DFT results

We ran EAM (force field) on AlAg3 in No. 221 and found that its VRH shear modulus G is 30.54 GPa, its isotropic Young's modulus in the Voigt–Reuss–Hill (VRH) scheme is 82.83 GPa, its mixing energy relative to Ag and Al in the Fm-3m structure is -25.02 meV atom⁻¹, its VRH Poisson's ratio is 0.356, its longitudinal wave velocity of the polycrystalline aggregate is 3.979 km/s and its shear sound speed (polycrystalline) is 1.881 km/s.
We ran PBEsol on the ordered Hg0.5Zn0.5Te(11-20) surface in No. 160 (6.7 Å thick film) and found that its surface energy γ is 0.25 J/m².
We ran r2SCAN on the β-lithium sulphate(100) surface in No. 14 (8.1 Å thick film) and found that its average distance from each atom to its closest neighbor is 1.599 angstrom, its film thickness (nucleus to nucleus) is 6.419 angstrom and its closest atom–atom distance is 1.465 angstrom.
We ran PBE+D3(BJ) on phosphorus on the sulfur site (site 2 of 2) in ordered SnS0.8Se1.2 in No. 164 (doped with 8.33% phosphorus) (remark: doubtful) and found that its net spin magnetization integrated over the cell is 0.230 Bohr magnetons and its largest local magnetic moment (spin contribution) is 0.044 Bohr magnetons.
We ran PBE+D3(BJ) on MoSTe in No. 8 and found that its volume per atom is 21.1 Å³/atom.
When the (110) surface of rock-salt YN in Fm-3m (6.9 Å film) is calculated with LDA, the computed band gap is 0.96 eV. Experimentally, bulk YN (Fm-3m) has a band gap of 1.5 eV.
We ran LAK on InAlPAs in No. 160 (remark: doubtful: it includes the strain energy of another functional's geometry) and found that its formation energy per atom is -0.50 eV/atom.
We ran PBEsol on hafnium on the scandium site in ScTiC2 in No. 166 (doped with 25% hafnium) and found that its lattice parameter a is 3.141 angstrom, its c-axis lattice parameter is 15.51 angstrom, its average nearest-neighbor distance at the 6-coordinate dopant site is 2.270 angstrom and its volumetric strain based on volume per atom is -0.096 %.
We ran LDA on the rock-salt magnesium sulphide(001) surface (13.1 Å thick film) and found that its computed band gap is 2.51 eV.
We ran PBE on a neutral Sc vacancy (site 1 of 3) in B-type Sc2O3 in C2/m (30-atom cell, O-rich) and found that its defect formation enthalpy ΔH_f is 3.95 eV.
When Ni in Fm-3m is calculated with PBEsol, the near-Fermi-level density of states (DOS, window half-width ≈ 0.4 eV) is 1.510 states/eV per atom, the electron spin polarization in an energy window around E_F is -66.25 %, the VRH shear modulus G is 111.6 GPa, the isotropic Young's modulus in the Voigt–Reuss–Hill (VRH) scheme is 288.3 GPa, the C11 is 323.4 GPa and the C12 is 185.1 GPa. Experimentally, Ni (Fm-3m) has a shear modulus of 76 GPa (electroformed), a Young's modulus of 207 GPa (fcc, average), a C11 of 250.8 GPa (fcc, single crystal, 300 K) and a C12 of 152 GPa (fcc, single crystal).
When cobalt on the silicon site (next to 1 Si and 3 Sn) in Si3CSn2 in No. 156 (sublattice concentration 1/12) is calculated with PBEsol, the energy of substitution is 0.68 eV.
When a neutral cobalt interstitial in double perovskite Ba2CoWO6 (30-atom supercell) is calculated with PBEsol, the largest displacement of a host atom is 0.447 angstrom.
When the (010) surface of AlB2P2As in Imm2 (6.9 Å film) is calculated with PBE (remark: doubtful: it includes the strain energy of another functional's geometry), the surface energy γ is 0.93 J/m².
We ran PBEsol on ordered Mg0.5Cd0.5O in No. 123 and found that its computed band gap is 0.31 eV.
We ran PBEsol on Sn2GeSiO8 in No. 82 and found that its volume per atom is 10.1 Å³/atom.
When an atomically thin sheet of WSSe in No. 160 (3 ML) is calculated with SevenNet-0+D3(BJ) (machine-learned potential), the cleavage energy E_cl is 0.57 J/m².
When S substituting for P in Al3PAs2 in P3m1 (1 in 4) is calculated with r2SCAN, the computed widest DOS gap near the Fermi level E_F is 1.442 eV and the computed HOMO-LUMO energy gap ΔE_HL is 0.000 eV.
We ran PBEsol on the (11-20) surface of MgIn2HfO6 in P-3m1 (7.0 Å film) and found that its E_vac − E_VBM is 5.89 eV.
We ran LDA on Na2Li2Ta3NbO12 in No. 146 and found that its density ρ is 6.743 g cm⁻³, its average distance from each atom to its closest neighbor is 1.963 angstrom, its lattice parameter a is 5.269 angstrom, its c-axis lattice parameter is 27.27 angstrom, its mean interatomic distance between niobium and its 6 nearest neighbouring atoms is 1.975 angstrom and its mean interatomic distance between tantalum and its 6 nearest neighbouring atoms is 1.975 angstrom.
We ran r2SCAN+rVV10 on lead on the indium site (site 1 of 2) in ordered In0.4Ga0.6As in No. 8 (sublattice concentration 1/6) (remark: doubtful) and found that its energy of substitution is 1.45 eV.
We ran PBE on Sn substituting for Al (next to 4 Rh and 4 Ru) in Ru3Rh2Al5 in C2/m (20% Sn) and found that its near-Fermi-level density of states (DOS, window half-width ≈ 0.4 eV) is 0.288 states/eV per atom.
We ran PBE on calcium cyanamide in No. 166 and found that its lattice parameter a is 3.722 angstrom and its c-axis lattice parameter is 14.87 angstrom. When CaCN2 (R-3m) is measured, a = 3.68, c = 14.88 Å (F5_1 type).
When Mo4S3Se3Te2 in No. 156 is calculated with HSE06@PBE, the computed widest DOS gap near the Fermi level E_F is 0.727 eV and the computed HOMO-LUMO energy gap ΔE_HL is 0.727 eV.
When Ca3Rh4Sn13 in No. 223 is calculated with LDA, the near-Fermi-level density of states (DOS, window half-width ≈ 0.4 eV) is 0.396 states/eV per atom.
When an atomically thin sheet of lead(II) selenide in No. 63 (3 ML) is calculated with HSE06@PBE, the computed band gap is 1.43 eV. In the lab, bulk PbSe (Fm-3m) shows a band gap of 0.26 eV (295 K, optical absorption edge).
We ran PBE on an atomically thin sheet of Sn3GeS4Se4 and found that its average distance from each atom to its closest neighbor is 2.576 angstrom, its geometric thickness (center to center of the outermost atoms) is 3.095 angstrom, its lattice parameter a is 7.455 angstrom, its mean interatomic distance between tin and its 6 nearest neighbouring atoms is 2.662 angstrom and its mean interatomic distance between germanium and its 6 nearest neighbouring atoms is 2.549 angstrom.
When a neutral lithium interstitial in Cs2LiGaF6 in No. 164 (30-atom supercell) is calculated with PBEsol, the largest displacement of a host atom is 0.553 angstrom.
We ran PBE on ordered SnSe0.5S1.5 in No. 166 and found that its formation energy per atom is -0.35 eV/atom.
When ordered Si0.625Ge0.375 in No. 215 is calculated with GFN1-xTB (tight binding), the max. Γ phonon freq. (computed cell) is 411.4 cm-1 and the mixing energy relative to Ge and Si in the Fd-3m structure is -67.07 meV atom⁻¹.
We ran RPBE on gallium on the zinc site (site 1 of 2) in ordered Mg0.5Zn0.5O in No. 156 (sublattice concentration 1/8) (remark: doubtful: it includes the strain energy of another functional's geometry) and found that its energy of substitution is 0.32 eV.
When the ordered Hf0.5Zr0.5O2(100) surface in No. 4 (10.1 Å thick film) is calculated with PBEsol, the average distance from each atom to its closest neighbor is 2.035 angstrom, the film thickness (nucleus to nucleus) is 9.262 angstrom and the closest atom–atom distance is 1.939 angstrom.